[Boltzmann equation in PET-MAD, on a structure that the potential relaxed and DFT didn't] ScInS3 (Fddd), temperature: 300: fractional contribution of the wave-like channel to κph at room temperature from the BTE using a machine-learning potential (MLP) = 27.41 %, fraction of the scattering of heat-carrying phonons arising from four-phonon (4ph) processes at room temperature in a Boltzmann transport calculation with a machine learning interatomic potential (MLIP) = 15.6 %, κ-weighted median phonon MFP (MLIP, BTE, 300 K) = 14.7 nm, a-axis lattice thermal conductivity at room temperature (BTE, machine-learned potential) = 1.31 W/mK, phononic thermal conductivity κph parallel to the crystallographic b axis at room temperature from the BTE with a machine learning potential (MLP) = 0.97 W/mK, c-axis κ_lat at room temperature from Boltzmann transport with a machine-learned force field = 1.44 W/mK
[Boltzmann equation in PET-OMat, on a structure that the potential relaxed and DFT didn't] MgCO3 (R-3c), temperature: 300, grain: 20: fractional contribution of the wave-like channel to κph at room temperature from the BTE using a machine-learning potential (MLP) = 2.79 %, fraction of the scattering of heat-carrying phonons arising from four-phonon (4ph) processes at room temperature in a Boltzmann transport calculation with a machine learning interatomic potential (MLIP) = 12.7 %, κ-weighted median phonon MFP (MLIP, BTE, 300 K) = 18.2 nm, a-axis lattice thermal conductivity at room temperature (BTE, machine-learned potential) = 14.79 W/mK, phononic thermal conductivity κph parallel to the crystallographic b axis at room temperature from the BTE with a machine learning potential (MLP) = 14.79 W/mK, c-axis κ_lat at room temperature from Boltzmann transport with a machine-learned force field = 14.90 W/mK [measured: thermal conductivity 7.32 W/(m K) (polycrystal, 99% dense, 308 K, steady state), thermal conductivity 5.83 W/(m K) (magnesite, polycrystal, 298 K, average over crystal orientations)]
[Boltzmann equation in PET-OMat, on a structure that the potential relaxed and DFT didn't] KNiIO6 (P312), temperature: 300: fractional contribution of the wave-like channel to κph at room temperature from the BTE using a machine-learning potential (MLP) = 2.00 %, fraction of the scattering of heat-carrying phonons arising from four-phonon (4ph) processes at room temperature in a Boltzmann transport calculation with a machine learning interatomic potential (MLIP) = 8.0 %, κ-weighted median phonon MFP (MLIP, BTE, 300 K) = 24.4 nm, a-axis lattice thermal conductivity at room temperature (BTE, machine-learned potential) = 9.45 W/mK, phononic thermal conductivity κph parallel to the crystallographic b axis at room temperature from the BTE with a machine learning potential (MLP) = 9.45 W/mK, c-axis κ_lat at room temperature from Boltzmann transport with a machine-learned force field = 1.26 W/mK
[Boltzmann equation in PET-MAD, on a structure that the potential relaxed and DFT didn't] ZnGa2Te4 (I-4), temperature: 300: fractional contribution of the wave-like channel to κph at room temperature from the BTE using a machine-learning potential (MLP) = 0.67 %, fraction of the scattering of heat-carrying phonons arising from four-phonon (4ph) processes at room temperature in a Boltzmann transport calculation with a machine learning interatomic potential (MLIP) = 7.3 %, κ-weighted median phonon MFP (MLIP, BTE, 300 K) = 100.5 nm, a-axis lattice thermal conductivity at room temperature (BTE, machine-learned potential) = 5.79 W/mK, phononic thermal conductivity κph parallel to the crystallographic b axis at room temperature from the BTE with a machine learning potential (MLP) = 5.79 W/mK, c-axis κ_lat at room temperature from Boltzmann transport with a machine-learned force field = 6.78 W/mK
[Boltzmann equation in PET-MAD, on a structure that the potential relaxed and DFT didn't] Ca2Sn3O8 (C2/m), temperature: 300: fractional contribution of the wave-like channel to κph at room temperature from the BTE using a machine-learning potential (MLP) = 2.81 %, fraction of the scattering of heat-carrying phonons arising from four-phonon (4ph) processes at room temperature in a Boltzmann transport calculation with a machine learning interatomic potential (MLIP) = 3.0 %, κ-weighted median phonon MFP (MLIP, BTE, 300 K) = 67.5 nm, a-axis lattice thermal conductivity at room temperature (BTE, machine-learned potential) = 7.05 W/mK, phononic thermal conductivity κph parallel to the crystallographic b axis at room temperature from the BTE with a machine learning potential (MLP) = 11.57 W/mK, c-axis κ_lat at room temperature from Boltzmann transport with a machine-learned force field = 11.51 W/mK
[Boltzmann equation in PET-MAD, on a structure that the potential relaxed and DFT didn't] Cu4ZrTe4 (P-43m), temperature: 300: fractional contribution of the wave-like channel to κph at room temperature from the BTE using a machine-learning potential (MLP) = 3.00 %, fraction of the scattering of heat-carrying phonons arising from four-phonon (4ph) processes at room temperature in a Boltzmann transport calculation with a machine learning interatomic potential (MLIP) = 16.0 %, κ-weighted median phonon MFP (MLIP, BTE, 300 K) = 92.6 nm, a-axis lattice thermal conductivity at room temperature (BTE, machine-learned potential) = 3.72 W/mK, phononic thermal conductivity κph parallel to the crystallographic b axis at room temperature from the BTE with a machine learning potential (MLP) = 3.72 W/mK, c-axis κ_lat at room temperature from Boltzmann transport with a machine-learned force field = 3.72 W/mK
[Boltzmann equation in PET-MAD, on a structure that the potential relaxed and DFT didn't] hexagonal Li2O2 (P63/mmc), temperature: 300: fractional contribution of the wave-like channel to κph at room temperature from the BTE using a machine-learning potential (MLP) = 6.68 %, fraction of the scattering of heat-carrying phonons arising from four-phonon (4ph) processes at room temperature in a Boltzmann transport calculation with a machine learning interatomic potential (MLIP) = 16.8 %, κ-weighted median phonon MFP (MLIP, BTE, 300 K) = 6.8 nm, a-axis lattice thermal conductivity at room temperature (BTE, machine-learned potential) = 8.12 W/mK, phononic thermal conductivity κph parallel to the crystallographic b axis at room temperature from the BTE with a machine learning potential (MLP) = 8.12 W/mK, c-axis κ_lat at room temperature from Boltzmann transport with a machine-learned force field = 6.38 W/mK
[Boltzmann equation in PET-MAD, on a structure that the potential relaxed and DFT didn't] monoclinic Sr2SiO4, temperature: 300: fractional contribution of the wave-like channel to κph at room temperature from the BTE using a machine-learning potential (MLP) = 28.42 %, fraction of the scattering of heat-carrying phonons arising from four-phonon (4ph) processes at room temperature in a Boltzmann transport calculation with a machine learning interatomic potential (MLIP) = 10.5 %, κ-weighted median phonon MFP (MLIP, BTE, 300 K) = 9.5 nm, a-axis lattice thermal conductivity at room temperature (BTE, machine-learned potential) = 1.51 W/mK, phononic thermal conductivity κph parallel to the crystallographic b axis at room temperature from the BTE with a machine learning potential (MLP) = 2.13 W/mK, c-axis κ_lat at room temperature from Boltzmann transport with a machine-learned force field = 1.26 W/mK
[Boltzmann equation in PET-MAD, on a structure that the potential relaxed and DFT didn't] Na2Se2O7 (P-1), temperature: 300: fractional contribution of the wave-like channel to κph at room temperature from the BTE using a machine-learning potential (MLP) = 36.00 %, fraction of the scattering of heat-carrying phonons arising from four-phonon (4ph) processes at room temperature in a Boltzmann transport calculation with a machine learning interatomic potential (MLIP) = 23.0 %, κ-weighted median phonon MFP (MLIP, BTE, 300 K) = 4.9 nm, a-axis lattice thermal conductivity at room temperature (BTE, machine-learned potential) = 0.80 W/mK, phononic thermal conductivity κph parallel to the crystallographic b axis at room temperature from the BTE with a machine learning potential (MLP) = 1.03 W/mK, c-axis κ_lat at room temperature from Boltzmann transport with a machine-learned force field = 1.02 W/mK
[Boltzmann equation in PET-MAD, on a structure that the potential relaxed and DFT didn't] Cu2CdSnSeS3 (Cm), temperature: 300: fractional contribution of the wave-like channel to κph at room temperature from the BTE using a machine-learning potential (MLP) = 3.00 %, fraction of the scattering of heat-carrying phonons arising from four-phonon (4ph) processes at room temperature in a Boltzmann transport calculation with a machine learning interatomic potential (MLIP) = 19.0 %, κ-weighted median phonon MFP (MLIP, BTE, 300 K) = 110.9 nm, a-axis lattice thermal conductivity at room temperature (BTE, machine-learned potential) = 4.67 W/mK, phononic thermal conductivity κph parallel to the crystallographic b axis at room temperature from the BTE with a machine learning potential (MLP) = 3.99 W/mK, c-axis κ_lat at room temperature from Boltzmann transport with a machine-learned force field = 4.19 W/mK
[Boltzmann equation in PET-OMAD, on a structure that the potential relaxed and DFT didn't] Cu3V2O8 (P-1), temperature: 300: fractional contribution of the wave-like channel to κph at room temperature from the BTE using a machine-learning potential (MLP) = 16.85 %, fraction of the scattering of heat-carrying phonons arising from four-phonon (4ph) processes at room temperature in a Boltzmann transport calculation with a machine learning interatomic potential (MLIP) = 14.2 %, κ-weighted median phonon MFP (MLIP, BTE, 300 K) = 23.7 nm, a-axis lattice thermal conductivity at room temperature (BTE, machine-learned potential) = 2.96 W/mK, phononic thermal conductivity κph parallel to the crystallographic b axis at room temperature from the BTE with a machine learning potential (MLP) = 2.32 W/mK, c-axis κ_lat at room temperature from Boltzmann transport with a machine-learned force field = 2.64 W/mK
[Boltzmann equation in PET-MAD, on a structure that the potential relaxed and DFT didn't] PbFCl-type BaBrF, temperature: 300, grain: 20: fractional contribution of the wave-like channel to κph at room temperature from the BTE using a machine-learning potential (MLP) = 5.15 %, fraction of the scattering of heat-carrying phonons arising from four-phonon (4ph) processes at room temperature in a Boltzmann transport calculation with a machine learning interatomic potential (MLIP) = 15.7 %, κ-weighted median phonon MFP (MLIP, BTE, 300 K) = 10.8 nm, a-axis lattice thermal conductivity at room temperature (BTE, machine-learned potential) = 2.50 W/mK, phononic thermal conductivity κph parallel to the crystallographic b axis at room temperature from the BTE with a machine learning potential (MLP) = 2.50 W/mK, c-axis κ_lat at room temperature from Boltzmann transport with a machine-learned force field = 1.55 W/mK
[Boltzmann equation in PET-MAD, on a structure that the potential relaxed and DFT didn't] InAl3P4 (P-43m), temperature: 300, grain: 20: fractional contribution of the wave-like channel to κph at room temperature from the BTE using a machine-learning potential (MLP) = 0.70 %, fraction of the scattering of heat-carrying phonons arising from four-phonon (4ph) processes at room temperature in a Boltzmann transport calculation with a machine learning interatomic potential (MLIP) = 7.9 %, κ-weighted median phonon MFP (MLIP, BTE, 300 K) = 135.0 nm, a-axis lattice thermal conductivity at room temperature (BTE, machine-learned potential) = 32.99 W/mK, phononic thermal conductivity κph parallel to the crystallographic b axis at room temperature from the BTE with a machine learning potential (MLP) = 32.99 W/mK, c-axis κ_lat at room temperature from Boltzmann transport with a machine-learned force field = 32.99 W/mK
[Boltzmann equation in PET-MAD, on a structure that the potential relaxed and DFT didn't] CaWO4 (I41/a), temperature: 300: fractional contribution of the wave-like channel to κph at room temperature from the BTE using a machine-learning potential (MLP) = 13.67 %, fraction of the scattering of heat-carrying phonons arising from four-phonon (4ph) processes at room temperature in a Boltzmann transport calculation with a machine learning interatomic potential (MLIP) = 4.9 %, κ-weighted median phonon MFP (MLIP, BTE, 300 K) = 8.9 nm, a-axis lattice thermal conductivity at room temperature (BTE, machine-learned potential) = 2.89 W/mK, phononic thermal conductivity κph parallel to the crystallographic b axis at room temperature from the BTE with a machine learning potential (MLP) = 2.89 W/mK, c-axis κ_lat at room temperature from Boltzmann transport with a machine-learned force field = 2.49 W/mK [measured: thermal conductivity 4.6 W/(m K) (single crystal)]
[Boltzmann equation in PET-OMAD, on a structure that the potential relaxed and DFT didn't] In2GeS (I-42d), temperature: 300: fractional contribution of the wave-like channel to κph at room temperature from the BTE using a machine-learning potential (MLP) = 2.27 %, fraction of the scattering of heat-carrying phonons arising from four-phonon (4ph) processes at room temperature in a Boltzmann transport calculation with a machine learning interatomic potential (MLIP) = 29.4 %, κ-weighted median phonon MFP (MLIP, BTE, 300 K) = 86.1 nm, a-axis lattice thermal conductivity at room temperature (BTE, machine-learned potential) = 5.35 W/mK, phononic thermal conductivity κph parallel to the crystallographic b axis at room temperature from the BTE with a machine learning potential (MLP) = 5.35 W/mK, c-axis κ_lat at room temperature from Boltzmann transport with a machine-learned force field = 4.60 W/mK
[Boltzmann equation in PET-OMat, on a structure that the potential relaxed and DFT didn't] Ca2VO3 (P-3m1), temperature: 300: fractional contribution of the wave-like channel to κph at room temperature from the BTE using a machine-learning potential (MLP) = 4.14 %, fraction of the scattering of heat-carrying phonons arising from four-phonon (4ph) processes at room temperature in a Boltzmann transport calculation with a machine learning interatomic potential (MLIP) = 7.8 %, κ-weighted median phonon MFP (MLIP, BTE, 300 K) = 20.5 nm, a-axis lattice thermal conductivity at room temperature (BTE, machine-learned potential) = 20.60 W/mK, phononic thermal conductivity κph parallel to the crystallographic b axis at room temperature from the BTE with a machine learning potential (MLP) = 20.60 W/mK, c-axis κ_lat at room temperature from Boltzmann transport with a machine-learned force field = 14.02 W/mK
[Boltzmann equation in PET-MAD, on a structure that the potential relaxed and DFT didn't] GaSiO3 (P-31m), temperature: 300: fractional contribution of the wave-like channel to κph at room temperature from the BTE using a machine-learning potential (MLP) = 1.52 %, fraction of the scattering of heat-carrying phonons arising from four-phonon (4ph) processes at room temperature in a Boltzmann transport calculation with a machine learning interatomic potential (MLIP) = 2.1 %, κ-weighted median phonon MFP (MLIP, BTE, 300 K) = 213.0 nm, a-axis lattice thermal conductivity at room temperature (BTE, machine-learned potential) = 41.33 W/mK, phononic thermal conductivity κph parallel to the crystallographic b axis at room temperature from the BTE with a machine learning potential (MLP) = 41.33 W/mK, c-axis κ_lat at room temperature from Boltzmann transport with a machine-learned force field = 24.47 W/mK
[Boltzmann equation in PET-MAD, on a structure that the potential relaxed and DFT didn't] Lu4Hf3O12 (P-1), temperature: 300: fractional contribution of the wave-like channel to κph at room temperature from the BTE using a machine-learning potential (MLP) = 17.38 %, fraction of the scattering of heat-carrying phonons arising from four-phonon (4ph) processes at room temperature in a Boltzmann transport calculation with a machine learning interatomic potential (MLIP) = 5.7 %, κ-weighted median phonon MFP (MLIP, BTE, 300 K) = 40.7 nm, a-axis lattice thermal conductivity at room temperature (BTE, machine-learned potential) = 3.74 W/mK, phononic thermal conductivity κph parallel to the crystallographic b axis at room temperature from the BTE with a machine learning potential (MLP) = 3.49 W/mK, c-axis κ_lat at room temperature from Boltzmann transport with a machine-learned force field = 3.30 W/mK
[Boltzmann equation in PET-MAD, on a structure that the potential relaxed and DFT didn't] Al4GeO8 (C2/m), temperature: 300: fractional contribution of the wave-like channel to κph at room temperature from the BTE using a machine-learning potential (MLP) = 2.08 %, fraction of the scattering of heat-carrying phonons arising from four-phonon (4ph) processes at room temperature in a Boltzmann transport calculation with a machine learning interatomic potential (MLIP) = 3.1 %, κ-weighted median phonon MFP (MLIP, BTE, 300 K) = 46.7 nm, a-axis lattice thermal conductivity at room temperature (BTE, machine-learned potential) = 15.62 W/mK, phononic thermal conductivity κph parallel to the crystallographic b axis at room temperature from the BTE with a machine learning potential (MLP) = 41.11 W/mK, c-axis κ_lat at room temperature from Boltzmann transport with a machine-learned force field = 20.67 W/mK
[Boltzmann equation in PET-OMat, on a structure that the potential relaxed and DFT didn't] FeBO3 (R-3c), temperature: 300: fractional contribution of the wave-like channel to κph at room temperature from the BTE using a machine-learning potential (MLP) = 2.29 %, fraction of the scattering of heat-carrying phonons arising from four-phonon (4ph) processes at room temperature in a Boltzmann transport calculation with a machine learning interatomic potential (MLIP) = 3.8 %, κ-weighted median phonon MFP (MLIP, BTE, 300 K) = 30.3 nm, a-axis lattice thermal conductivity at room temperature (BTE, machine-learned potential) = 15.90 W/mK, phononic thermal conductivity κph parallel to the crystallographic b axis at room temperature from the BTE with a machine learning potential (MLP) = 15.90 W/mK, c-axis κ_lat at room temperature from Boltzmann transport with a machine-learned force field = 16.76 W/mK
[Boltzmann equation in PET-OMat, on a structure that the potential relaxed and DFT didn't] RbLa2CuS4 (Cmcm), temperature: 300: fractional contribution of the wave-like channel to κph at room temperature from the BTE using a machine-learning potential (MLP) = 11.30 %, fraction of the scattering of heat-carrying phonons arising from four-phonon (4ph) processes at room temperature in a Boltzmann transport calculation with a machine learning interatomic potential (MLIP) = 14.3 %, κ-weighted median phonon MFP (MLIP, BTE, 300 K) = 24.7 nm, a-axis lattice thermal conductivity at room temperature (BTE, machine-learned potential) = 2.04 W/mK, phononic thermal conductivity κph parallel to the crystallographic b axis at room temperature from the BTE with a machine learning potential (MLP) = 1.21 W/mK, c-axis κ_lat at room temperature from Boltzmann transport with a machine-learned force field = 1.26 W/mK
[Boltzmann equation in PET-OMat, on a structure that the potential relaxed and DFT didn't] rhombohedral LaWN3, temperature: 300: fractional contribution of the wave-like channel to κph at room temperature from the BTE using a machine-learning potential (MLP) = 11.00 %, fraction of the scattering of heat-carrying phonons arising from four-phonon (4ph) processes at room temperature in a Boltzmann transport calculation with a machine learning interatomic potential (MLIP) = 11.0 %, κ-weighted median phonon MFP (MLIP, BTE, 300 K) = 5.0 nm, a-axis lattice thermal conductivity at room temperature (BTE, machine-learned potential) = 4.76 W/mK, phononic thermal conductivity κph parallel to the crystallographic b axis at room temperature from the BTE with a machine learning potential (MLP) = 4.76 W/mK, c-axis κ_lat at room temperature from Boltzmann transport with a machine-learned force field = 4.86 W/mK
[Boltzmann equation in PET-MAD, on a structure that the potential relaxed and DFT didn't] CuMg2InS4 (I-42m), temperature: 300: fractional contribution of the wave-like channel to κph at room temperature from the BTE using a machine-learning potential (MLP) = 2.10 %, fraction of the scattering of heat-carrying phonons arising from four-phonon (4ph) processes at room temperature in a Boltzmann transport calculation with a machine learning interatomic potential (MLIP) = 16.7 %, κ-weighted median phonon MFP (MLIP, BTE, 300 K) = 122.4 nm, a-axis lattice thermal conductivity at room temperature (BTE, machine-learned potential) = 8.96 W/mK, phononic thermal conductivity κph parallel to the crystallographic b axis at room temperature from the BTE with a machine learning potential (MLP) = 8.96 W/mK, c-axis κ_lat at room temperature from Boltzmann transport with a machine-learned force field = 6.91 W/mK
[Boltzmann equation in PET-MAD, on a structure that the potential relaxed and DFT didn't] NaLuO2 (I41/amd), temperature: 300: fractional contribution of the wave-like channel to κph at room temperature from the BTE using a machine-learning potential (MLP) = 4.75 %, fraction of the scattering of heat-carrying phonons arising from four-phonon (4ph) processes at room temperature in a Boltzmann transport calculation with a machine learning interatomic potential (MLIP) = 23.6 %, κ-weighted median phonon MFP (MLIP, BTE, 300 K) = 107.8 nm, a-axis lattice thermal conductivity at room temperature (BTE, machine-learned potential) = 8.29 W/mK, phononic thermal conductivity κph parallel to the crystallographic b axis at room temperature from the BTE with a machine learning potential (MLP) = 8.29 W/mK, c-axis κ_lat at room temperature from Boltzmann transport with a machine-learned force field = 7.10 W/mK
[Boltzmann equation in PET-OMat, on a structure that the potential relaxed and DFT didn't] La2O2S (P-3m1), temperature: 300: fractional contribution of the wave-like channel to κph at room temperature from the BTE using a machine-learning potential (MLP) = 1.40 %, fraction of the scattering of heat-carrying phonons arising from four-phonon (4ph) processes at room temperature in a Boltzmann transport calculation with a machine learning interatomic potential (MLIP) = 4.7 %, κ-weighted median phonon MFP (MLIP, BTE, 300 K) = 61.0 nm, a-axis lattice thermal conductivity at room temperature (BTE, machine-learned potential) = 9.32 W/mK, phononic thermal conductivity κph parallel to the crystallographic b axis at room temperature from the BTE with a machine learning potential (MLP) = 9.32 W/mK, c-axis κ_lat at room temperature from Boltzmann transport with a machine-learned force field = 6.96 W/mK [measured: thermal conductivity 0.05 W/(cm K), or 5 W/(m K) (hexagonal, single crystal)]
[Boltzmann equation in PET-MAD, on a structure that the potential relaxed and DFT didn't] perovskite CaTiO3 (Pnma), temperature: 300: fractional contribution of the wave-like channel to κph at room temperature from the BTE using a machine-learning potential (MLP) = 31.00 %, fraction of the scattering of heat-carrying phonons arising from four-phonon (4ph) processes at room temperature in a Boltzmann transport calculation with a machine learning interatomic potential (MLIP) = 17.0 %, κ-weighted median phonon MFP (MLIP, BTE, 300 K) = 3.0 nm, a-axis lattice thermal conductivity at room temperature (BTE, machine-learned potential) = 4.61 W/mK, phononic thermal conductivity κph parallel to the crystallographic b axis at room temperature from the BTE with a machine learning potential (MLP) = 4.54 W/mK, c-axis κ_lat at room temperature from Boltzmann transport with a machine-learned force field = 4.41 W/mK [measured: thermal conductivity 0.0439 W/(cm K) (335.2 K), thermal conductivity 4.7 W/(m K) (298 K)]
[Boltzmann equation in PET-OMat, on a structure that the potential relaxed and DFT didn't] CuV2O6 (P-1), temperature: 300: fractional contribution of the wave-like channel to κph at room temperature from the BTE using a machine-learning potential (MLP) = 9.44 %, fraction of the scattering of heat-carrying phonons arising from four-phonon (4ph) processes at room temperature in a Boltzmann transport calculation with a machine learning interatomic potential (MLIP) = 15.7 %, κ-weighted median phonon MFP (MLIP, BTE, 300 K) = 5.1 nm, a-axis lattice thermal conductivity at room temperature (BTE, machine-learned potential) = 5.12 W/mK, phononic thermal conductivity κph parallel to the crystallographic b axis at room temperature from the BTE with a machine learning potential (MLP) = 3.68 W/mK, c-axis κ_lat at room temperature from Boltzmann transport with a machine-learned force field = 3.42 W/mK
[Boltzmann equation in PET-MAD, on a structure that the potential relaxed and DFT didn't] ZnTe (F-43m), temperature: 300: fractional contribution of the wave-like channel to κph at room temperature from the BTE using a machine-learning potential (MLP) = 1.00 %, fraction of the scattering of heat-carrying phonons arising from four-phonon (4ph) processes at room temperature in a Boltzmann transport calculation with a machine learning interatomic potential (MLIP) = 23.6 %, κ-weighted median phonon MFP (MLIP, BTE, 300 K) = 759.1 nm, a-axis lattice thermal conductivity at room temperature (BTE, machine-learned potential) = 28.28 W/mK, phononic thermal conductivity κph parallel to the crystallographic b axis at room temperature from the BTE with a machine learning potential (MLP) = 28.28 W/mK, c-axis κ_lat at room temperature from Boltzmann transport with a machine-learned force field = 28.28 W/mK [measured: thermal conductivity 0.18 W/(cm K) (cubic, 300 K), thermal conductivity 0.18 W/(cm K), or 18 W/(m K) (300 K, lattice part)]
[Boltzmann equation in PET-MAD, on a structure that the potential relaxed and DFT didn't] chalcopyrite CdSiAs2, temperature: 300: fractional contribution of the wave-like channel to κph at room temperature from the BTE using a machine-learning potential (MLP) = 1.38 %, fraction of the scattering of heat-carrying phonons arising from four-phonon (4ph) processes at room temperature in a Boltzmann transport calculation with a machine learning interatomic potential (MLIP) = 12.2 %, κ-weighted median phonon MFP (MLIP, BTE, 300 K) = 243.1 nm, a-axis lattice thermal conductivity at room temperature (BTE, machine-learned potential) = 8.84 W/mK, phononic thermal conductivity κph parallel to the crystallographic b axis at room temperature from the BTE with a machine learning potential (MLP) = 8.84 W/mK, c-axis κ_lat at room temperature from Boltzmann transport with a machine-learned force field = 8.29 W/mK
[Boltzmann equation in PET-MAD, on a structure that the potential relaxed and DFT didn't] Bi4MgO9 (P2/c), temperature: 300: fractional contribution of the wave-like channel to κph at room temperature from the BTE using a machine-learning potential (MLP) = 46.05 %, fraction of the scattering of heat-carrying phonons arising from four-phonon (4ph) processes at room temperature in a Boltzmann transport calculation with a machine learning interatomic potential (MLIP) = 18.1 %, κ-weighted median phonon MFP (MLIP, BTE, 300 K) = 2.5 nm, a-axis lattice thermal conductivity at room temperature (BTE, machine-learned potential) = 0.92 W/mK, phononic thermal conductivity κph parallel to the crystallographic b axis at room temperature from the BTE with a machine learning potential (MLP) = 1.25 W/mK, c-axis κ_lat at room temperature from Boltzmann transport with a machine-learned force field = 1.13 W/mK
[Boltzmann equation in PET-MAD, on a structure that the potential relaxed and DFT didn't] BaSi4O9 (P-6c2), temperature: 300: fractional contribution of the wave-like channel to κph at room temperature from the BTE using a machine-learning potential (MLP) = 11.00 %, fraction of the scattering of heat-carrying phonons arising from four-phonon (4ph) processes at room temperature in a Boltzmann transport calculation with a machine learning interatomic potential (MLIP) = 4.0 %, κ-weighted median phonon MFP (MLIP, BTE, 300 K) = 10.1 nm, a-axis lattice thermal conductivity at room temperature (BTE, machine-learned potential) = 3.57 W/mK, phononic thermal conductivity κph parallel to the crystallographic b axis at room temperature from the BTE with a machine learning potential (MLP) = 3.57 W/mK, c-axis κ_lat at room temperature from Boltzmann transport with a machine-learned force field = 8.59 W/mK
[Boltzmann equation in PET-MAD, on a structure that the potential relaxed and DFT didn't] MgCd2Se3 (Imm2), temperature: 300: fractional contribution of the wave-like channel to κph at room temperature from the BTE using a machine-learning potential (MLP) = 1.00 %, fraction of the scattering of heat-carrying phonons arising from four-phonon (4ph) processes at room temperature in a Boltzmann transport calculation with a machine learning interatomic potential (MLIP) = 20.0 %, κ-weighted median phonon MFP (MLIP, BTE, 300 K) = 150.6 nm, a-axis lattice thermal conductivity at room temperature (BTE, machine-learned potential) = 6.22 W/mK, phononic thermal conductivity κph parallel to the crystallographic b axis at room temperature from the BTE with a machine learning potential (MLP) = 5.19 W/mK, c-axis κ_lat at room temperature from Boltzmann transport with a machine-learned force field = 5.72 W/mK